Computed values

GaYN2 (No. 115) by DFT-PBEsol => formation enthalpy -0.9 eV/atom
WHfCN (No. 156) by DFT-PBEsol => bulk modulus 310 GPa
Sn2CaGe2 (No. 164) by MACE-MPA-0 (machine-learned potential) (remark: without LO-TO splitting) => highest optical phonon frequency at Γ 137 1/cm
monoclinic ZrO2 (P21/c), at 6 GPa by DFT-PBEsol => elastic Debye temperature θ_D 590.7 K
Zr2Si (No. 140) by DFT-r2SCAN => volume 19 Å³ per atom; vs observed: volume = 19.39 Å³/atom (diffraction)
LiBSnO4 (No. 82) by DFT-PBEsol => C33 102.0 GPa, C44 47.20 GPa, Poisson's ratio (Voigt–Reuss–Hill average) 0.287, polycrystalline longitudinal sound velocity 5.635 km s⁻¹, speed of sound (shear waves, polycrystal) 3.081 km s⁻¹, elastic Debye temperature θ_D 458.1 K
B2NP (No. 156) by PET-OMat-S (machine-learned potential) => bulk modulus 209 GPa
ordered Sc0.5In0.5N (No. 156) by DFT-PBEsol => static k value 13
MgCN2 (No. 166) by HSE06@PBE => calculated VBM–CBM gap 5.0 eV
GaBP2 (No. 115), +3% biaxial strain in (001), no Poisson relaxation by DFT-PBEsol => calculated E_g^dir 0.723 eV
ZnSe by DFT-PBEsol (remark: without LO-TO splitting) => highest optical phonon frequency at Γ 210 1/cm; vs observed: highest zone-centre phonon = 207 cm⁻¹ (zincblende, Raman scattering)
PtPb (P63/mmc) by PET-OMAD-S (machine-learned potential) => C44 33.10 GPa, Poisson's ratio (Voigt–Reuss–Hill average) 0.396, polycrystalline longitudinal sound velocity 2.891 km s⁻¹, speed of sound (shear waves, polycrystal) 1.201 km s⁻¹, elastic Debye temperature θ_D 144.4 K